Calculated properties

## tetragonal Ta$_{2}$Co (space group I4/mcm, #140)
LDA results
volume: 15 Å³/atom
experimental value: volume = 15.49 Å³/atom (diffraction)

## tetragonal Ta$_{6}$WPt (space group I4/mmm, #139)
PBEsol results
lowest zone-centre optic mode frequency (negative when imaginary): 104.5 cm⁻¹

## CaWO4 (space group I41/a), +3% uniaxial strain along [001]
HSE06 results
mean transverse normal strain: -0.633 %

## wurtzite ZnTe (space group P6$_{3}$mc, #186)
PBEsol on HSE06 bands+SOC results
directionally averaged electron mobility at room temperature: 1184 cm2/V·s
mobility of electrons within the basal plane at room temperature: 1108 cm2/V·s
electron mobility parallel to c at room temperature: 1337 cm2/V·s
directionally averaged hole mobility at room temperature: 150.8 cm2/V·s
μ$_{h}$,ab (300 K): 180.4 cm2/V·s
μ$_{h}$ along c at room temperature: 91.55 cm2/V·s
experimental value: ZnTe (F-43m): hole mobility = 100 cm²/(V s) (298 K); ZnTe (phase not stated): electron mobility = 340 cm²/(V s) (single crystal, n-type, strongly illuminated); ZnTe (sphalerite, F-43m): electron mobility = 340 cm²/(V s) (298 K); ZnTe (zinc blende, F-43m): hole mobility = 100 cm²/(V s) (approximate); ZnTe (zincblende, F-43m): electron mobility = 340 cm²/(V s) (300 K, intrinsic)

## tetragonal Cs$_{2}$HgTe$_{2}$ (space group I4/mmm, #139)
r2SCAN results
volume: 58 Å³/atom

## trigonal NbHf$_{5}$C$_{6}$ (space group P$\bar{3}$m1, #164)
HSE06 results
enthalpy of formation: -1.0 eV per atom

## tetragonal Sc$_{2}$Te (space group I4/mmm, #139)
LDA results
volume: 21 Å³/atom

## orthorhombic In$_{3}$BP$_{3}$Sb (space group Amm2, #38)
PBEsol results
longitudinal acoustic velocity (polycrystalline average): 4.824 km/s
transverse elastic wave velocity in the polycrystal: 2.665 km/s
Debye temperature (elastic): 309.4 K

## orthorhombic NbTa$_{2}$Mo$_{3}$ (space group Amm2, #38)
r2SCAN+SOC results
enthalpy of formation: -0.1 eV per atom

## monoclinic MoSSe (space group Cm, #8), +2.25% biaxial strain parallel to (100), zero out-of-plane strain
GW (G0W0@r2SCAN) results
calculated lowest direct bandgap: 1.699 eV

## CsNa2TlCl4 (space group P2/m)
LDA results
electron effective mass m*: 0.59 m_0

## cubic TiRuAl$_{2}$ (space group F$\bar{4}$3m, #216), pressurized to 12 GPa
PBEsol results
lowest zone-centre optic mode frequency (negative when imaginary): 222.6 cm⁻¹
mean κ$_{lat}$ (T = 300 K): 21.78 W/m-K
isotopically pure lattice thermal conductivity κ$_{pure}$ at room temperature, averaged over x, y and z: 22.66 W/m-K